First-principles data

Crystal, Symmetry, System, measured, Functional, Remark, Result
Co2 Si1 Zn1, #65, -, -, LDA, -, cell volume per atom 10.5 Å³ per atom
Mg2 P2 Pd5, #123, -, -, PBEsol, -, "near-Fermi-level density of states (DOS, window half-width ≈ 0.4 eV) 0.242 states/eV per atom"
Ca1 Pd12 Sn3, #123, "substitutional Au on the Pd site (site 2 of 5), 8.33% Au doping", -, optB88-vdW, -, "near-Fermi-level density of states (DOS, window half-width ≈ 0.4 eV) 0.335 states/eV per atom"
Ba8 Ir1 O2, #2, "neutral interstitial O, periodic cell with 33 atoms", -, TASK, "doubtful: the average over energy may be far from the value at the Fermi level itself, and can even change the other way", "near-Fermi-level density of states (DOS, window half-width ≈ 0.4 eV) 0.664 states/eV per atom"
Ge1 Rh1 Si2 Sr1, #107, "substitutional As on the Si site, 1 in every 10 substituted", -, PBEsol, -, substitution energy E_sub -0.12 eV
Co1 Ga1 Mn2, #216, "substitutional Mg on the Ga site, 1 in every 8 substituted", -, PBEsol, doubtful, substitution energy E_sub 1.59 eV
Ir1 Mn3 Nb2, #194, "neutral Mn-on-Nb antisite, periodic cell with 36 atoms", -, r2SCAN+rVV10, "doubtful: the moment doesn't fit the electron count, so bands are partly filled on this k-mesh", theoretical HOMO-LUMO gap 0.000 eV
Cr3 Sc1 W2, #8, -, -, PBEsol, -, cell volume per atom 14.0 Å³ per atom
Ca5 S6 Sr1, #12, -, -, PET-MAD-S 1.6+D3(BJ) (machine-learned potential), -, Hill shear modulus 39.93 GPa; Young's modulus (Voigt–Reuss–Hill average) 98.07 GPa; Hill-averaged Poisson ratio 0.228; longitudinal wave speed cL in a polycrystal 6.332 km/s; polycrystalline shear wave velocity 3.759 km/s; θD^el 432.5 K
defect chalcopyrite ZnGa2Se4, -, "substitutional Bi on the Zn site, 1 in every 5 substituted", -, r2SCAN, -, substitution energy E_sub 3.03 eV
B1 Ni2(001) slab, #62, 9.3 Å thick, "bulk B1 Ni2 (I4/mcm): band gap 0 eV (metallic, no gap)", HSE12, -, theoretical VBM–CBM gap 0.00 eV
P2S5, C2/c, "Ge substituting for P, 1 in 8", -, vdW-DF2, -, theoretical largest gap near EF 0.777 eV; theoretical HOMO-LUMO gap 0.223 eV
Mg1 Rh1 Zr1(100) slab, #129, 9.7 Å thick, -, PBEsol, -, surface energy 1.92 J m⁻²
Mn1 O6 Pd2, #162, "two-dimensional structure, layer count 1", -, rVV10, -, directionally averaged hole effective mass (harmonic mean) 6.185 m_0; largest local spin magnetic moment μ_spin 2.543 μ_B
Al1 As1 Ge1 Sr2, #11, -, -, r2SCAN, -, directionally averaged hole effective mass (harmonic mean) 0.212 m_0
Si2 Sr1, #166, "neutral Si-site vacancy (site 1 of 2), Si-rich environment, 24 atoms per supercell", -, r2SCAN+SOC, doubtful: it includes the strain energy of another functional's geometry, defect formation enthalpy ΔHf 2.40 eV
Li1 Nb1 O6 Sc2, #146, "substitutional Pb on the Li site, 1 in every 4 substituted", -, PBEsol, -, net spin magnetisation per cell 1 μ_B; largest local spin magnetic moment μ_spin 0.283 μ_B
D03 Fe3Ge, -, "substitutional Sb on the Fe site (next to 8 Fe), 1 in every 24 substituted", -, PET-OMat-S (machine-learned potential), -, substitution energy E_sub 1.86 eV
Rh3Ga, Pmmn, "(100) surface, 6.6 Å film", -, PBEsol, -, work function φ 4.94 eV
Ag6 La7 Nd1 Rh2, #42, -, -, PET-OMat-S (machine-learned potential), -, cell volume per atom 27.6 Å³ per atom
Al1 Mg5 Sc6, #65, "substitutional Zn on the Mg site (next to 6 Mg and 8 Sc), 1 in every 15 substituted", -, r2SCAN+D3(BJ), -, substitution energy E_sub -0.53 eV
O4 Ti1 V1(110) slab, #20, 9.2 Å thick, -, PBEsol+DMFT, -, largest long-lived d-shell local moment in the paramagnetic state 1.899 μ_B; max. instantaneous d moment 2.163 μ_B
Ba2 O6 Sr1 Ta1(010) slab, #12, 6.0 Å thick, -, HSE06, doubtful: it includes the strain energy of another functional's geometry, surface energy 0.80 J m⁻²
La2 Mg1 Rh4 Si3, #115, "neutral interstitial La, periodic cell with 30 atoms", -, PBEsol, -, "near-Fermi-level density of states (DOS, window half-width ≈ 0.4 eV) 0.528 states/eV per atom"
ordered W0.5Mo0.5(111) slab, #227, 10.9 Å thick, -, PBEsol, -, work function φ 4.22 eV
TeSe3O, P1, "I substituting for Se (site 4 of 6), 1 in 18", -, AM05, doubtful: it includes the strain energy of another functional's geometry, substitution energy E_sub 0.28 eV
Co1 Cs2 F1 S2, #164, "neutral interstitial Co, periodic cell with 24 atoms", -, r2SCAN+rVV10, -, net spin magnetisation per cell 5 μ_B; largest local spin magnetic moment μ_spin 1.686 μ_B
L12 Fe3Ga, -, -, Fe3Ga (Fm-3m): ordered moment 1.7 μB (for Fe), HLE17, -, "near-Fermi-level density of states (DOS, window half-width ≈ 0.4 eV) 0.584 states/eV per atom; DOS spin polarization near EF -49.98 %; largest local spin magnetic moment μ_spin 2.577 μ_B"
MgTl2SiSe4, I-42m, -, -, PBEsol, -, directionally averaged hole effective mass (harmonic mean) 0.507 m_0; Hill shear modulus 13.08 GPa; Young's modulus (Voigt–Reuss–Hill average) 34.46 GPa; C11 47.45 GPa; C12 19.66 GPa; C13 18.65 GPa
Fe4 Pd1 Pt1, #216, "substitutional Au on the Fe site, 6.25% Au doping", -, PBEsol, -, "near-Fermi-level density of states (DOS, window half-width ≈ 0.4 eV) 0.843 states/eV per atom; DOS spin polarization near EF -13.91 %; net spin magnetisation per cell 38.45 μ_B; largest local spin magnetic moment μ_spin 2.452 μ_B"
As2 Ga4 N1 P1, #121, -, -, PBEsol, -, cell volume per atom 18.7 Å³ per atom
Gd1 Pd1 Sb1(10-10) slab, #186, 7.9 Å thick, -, r2SCAN, -, magnetization M 2.34 μ_B/atom